First-principles data

LaYGeMoO8 in I-4
functional: MACE-MPA-0 (machine-learned potential)
highest zone-centre vibration of the computed cell: 850.6 cm⁻¹

orthorhombic Co2FeSn3 in Cmmm
functional: GGA-PBEsol
remark: not the ground state
density: 8.833 g/cm³
mean distance to the nearest neighbour: 2.596 Å
lattice constant a: 5.248 Å
lattice constant b: 8.981 Å
lattice constant c: 4.227 Å
mean distance from the Co site to its 10 nearest neighbours: 2.603 Å

rhombohedral ordered In0.5Ga2.5BN4 in R3m
functional: r²SCAN+SOC
energy of formation: -0.40 eV per atom

Cs2HgGeSe4 in I-42m
functional: GGA-PBEsol
hole mass (harmonic mean over directions): 0.611 m_e
shear modulus (Hill average): 8.76 GPa
Young's modulus (Hill average): 23.06 GPa
elastic constant C11: 33.98 GPa
elastic constant C12: 11.86 GPa
elastic constant C13: 7.58 GPa

tetragonal GeK2MgS4 in I-42m
functional: r²SCAN
highest zone-centre vibration of the computed cell: 401.0 cm⁻¹

cubic HgK2Te in Fm-3m
functional: PET-OMat-S (machine-learned potential)
longitudinal speed of sound in a polycrystal: 2.416 km/s
transverse speed of sound in a polycrystal: 1.422 km/s
elastic Debye temperature: 140.6 K

trigonal ordered Sc0.25Ga0.25Al0.5N in P3m1
functional: r²SCAN
energy of formation: -1.38 eV per atom

HfTaPt10 in C2/m, -3% biaxial strain in the (001) plane, other dimensions held
functional: r²SCAN
lowest optical phonon at the zone centre (negative if imaginary): 81.34 cm⁻¹

cubic In2Pt in Fm-3m
functional: SCAN+rVV10
volume: 21.1 Å³ per atom
experiment: volume 21.37 Å³/atom (diffraction)

trigonal ordered Cs0.5Na0.5CdSb in P-3m1
functional: r²SCAN
lattice constant a: 4.877 Å
lattice constant c: 9.574 Å
density: 5.255 g/cm³
mean distance to the nearest neighbour: 3.102 Å

rhombohedral ordered Cd0.25Zn0.75Se0.5Te0.5 in R3m, uniaxially strained by +2.25% along [11-20]
functional: Stillinger-Weber (force field)
energy relative to the unstrained cell: 2.910 meV/atom
uniaxial stress, positive in tension: 1.536 GPa

cubic IrRh7 in Fm-3m
functional: r²SCAN
lattice constant a: 7.611 Å
density: 13.75 g/cm³
mean distance to the nearest neighbour: 2.691 Å